optB86b-vdW gives HfTaSe4 [P2/m] a computed bandgap energy of 0.00 eV.
r²SCAN+rVV10 predicts that Hg2MoO2F4 [P1] has an atomic volume of 15.7 Å³/atom.
r2SCAN predicts that Li2WO4 [P-1] has an atomic volume of 10.6 Å³/atom. When Li2WO4 (C2/c) is measured, the volume is 10.36 Å³/atom (diffraction).
HSE06 gives Ba2InO3Cl [P4/nmm] a computed Eg^dir of 4.19 eV.
r²SCAN+rVV10 predicts that PbF4 [I41/amd] has a computed bandgap energy of 2.28 eV.
r²SCAN+rVV10 gives LiBeSb [R3m] an effective hole mass mh* along the direction of smallest mass of 0.16 m_0, an effective hole mass mh* along the direction of largest mass of 0.55 m_0, a valence-band DOS effective mass of 0.45 m_0, a splitting between the top two valence bands at the VBM of 0.06 eV, a minimum splitting between the top two valence bands near the VBM of 0.00 eV and a magnitude of the exchange splitting of the valence band edge of 0.00 eV.
r2SCAN predicts that Be2Al7C [P-3m1] has a density of 2.68 g/cm³, a ΔE vs. competing phases of 122 meV/atom, a cohesive energy (E_coh) of 4.00 eV atom⁻¹ and a DOS at EF of 0.29 per eV per atom.
DD-r²SCANH with spin-orbit coupling predicts that ScOI [Pmmn] has a computed bandgap energy of 3.88 eV.
r2SCAN gives LiNdTi2O6 [Pbcm] a density of 5.11 g/cm³ and a ΔE vs. competing phases of 26 meV/atom.
r2SCAN gives B2C2O7 [R32] a computed Eg^dir of 5.36 eV.
HSE06 gives Na2ZnSnSe4 [I-4] a computed bandgap energy of 2.34 eV.
HSE06 predicts that orthorhombic LaTaO4 has a computed bandgap energy of 5.06 eV.
r2SCAN gives CaCd(SeCN)4 [P-1] an electronic contribution to the dielectric constant of 3.48, a wavenumber of the lowest optical phonon at the Γ point of 34 1/cm and a highest zone-centre phonon wavenumber with the longitudinal-optical (LO) correction of 2193 1/cm.
r²SCAN+rVV10 gives Cs2LiLaI6 [P-3m1] a net magnetic moment μ of 0.00 μB per atom.
r2SCAN predicts that TlSbSe2 [R3m] has a density of 6.89 g/cm³ and a cohesive energy (E_coh) of 2.80 eV atom⁻¹.
r²SCAN+rVV10 predicts that Ba2Zn3I [R-3m] has a width of the energy window where the principal components of Re ε differ in sign of 0.46 eV, a CIELAB chroma C*ab of 13, a lightness L* of 72, an a* (+ red, − green) of 6, a b* of 12 and a lowest principal plasma energy of 1.55 eV.